DFT results

Task: estimate the DFT-LDA result for CsCu [Pm-3m].
Answer: calculated band gap 0.0 eV

Q: What does HSE06 hybrid DFT give for ScAgTe2 [P-3m1]?
A: The calculated band gap is 0.9 eV.

Task: estimate the AM05 result for In2AsN [P4/mmm] (at 8 GPa).
Answer: calculated band gap 0.0 eV

Q: What does DFT (PBEsol) give for In3Al2P3As2 [Imm2]?
A: The calculated band gap is 1.0 eV.

Q: What does DD-RSH-CAM give for Au2Al2SeS3 [Pm]?
A: The calculated band gap is 3.1 eV.

Task: estimate the DFT-LDA result for Heusler TiCo2Ga.
Answer: calculated band gap 0.0 eV

Q: What does rVV10 give for HfTi4S3Se7 [P3m1]?
A: The calculated band gap is 0.0 eV.

Task: estimate the HSE06 hybrid DFT result for Ti8Mo2NiPt [I4/mmm] ((100) biaxial strain, ε = -1.5%).
Answer: calculated band gap 0.0 eV

Task: estimate the r2SCAN+rVV10 result for CoNiB [Fmmm].
Answer: calculated band gap 0.0 eV

Task: estimate the r2SCAN meta-GGA result for Mg2SbN [R-3m].
Answer: calculated band gap 0.0 eV

Q: What does HSE06 hybrid DFT give for Li3As [Pm-3n] (on the lattice of Li3P)?
A: The calculated band gap is 1.5 eV.

As measured, LaNbO4 (monoclinic fergusonite, C2/c) has a band gap of 4.35 eV (powder, UV-vis diffuse reflectance).
Task: estimate the HSE06 hybrid DFT result for lanthanum niobate (LaNbO4) [I41/a].
Answer: calculated band gap 5.8 eV

As measured, unstrained MoB (β, Cmcm) has a band gap of 0 eV (metallic, no gap).
Q: What does HSE06 hybrid DFT give for β-molybdenum monoboride [Cmcm] (+1.6% (001) biaxial strain, out-of-plane dimension fixed)?
A: The calculated band gap is 0.0 eV.

Q: What does HSE06+D3(BJ) give for Sb3GaSe3STe2 [Cm]?
A: The calculated band gap is 1.0 eV.

Task: estimate the r2SCAN+D4+SOC result for KCaI2Br [P1] ((001) biaxial strain, ε = +2%).
Answer: calculated band gap 4.5 eV

Q: What does HISS give for TaInO2 [R-3m]?
A: The calculated band gap is 0.0 eV.

Task: estimate the DFT (PBEsol) result for CsAcSe2 [P63/mmc].
Answer: calculated band gap 2.4 eV

Task: estimate the DFT-LDA result for Mg3BN3 [P4/mmm] (-1.2% uniaxial strain along [110]).
Answer: calculated band gap 0.3 eV

Task: estimate the DFT (PBEsol) result for CaPtPb2O6 [Cmmm] (under uniaxial strain of +4.5% in the [100] direction, other dimensions fixed).
Answer: calculated band gap 0.0 eV

Task: estimate the GAM result for CaTlO6Br [P312] (on the lattice of CaTlO6I).
Answer: calculated band gap 0.5 eV

Task: estimate the HSE03 result for PbSnSSe [R3m].
Answer: calculated band gap 0.3 eV

Task: estimate the HSE06 hybrid DFT result for HfScRh2Cu2Si4 [C222].
Answer: calculated band gap 0.0 eV

Q: What does DFT (PBEsol) give for Zr2TiSn [P4/mmm]?
A: The calculated band gap is 0.0 eV.

Task: estimate the TASK result for PtCl3I [C2/m] ((001) biaxial strain, ε = -1.2%).
Answer: calculated band gap 0.8 eV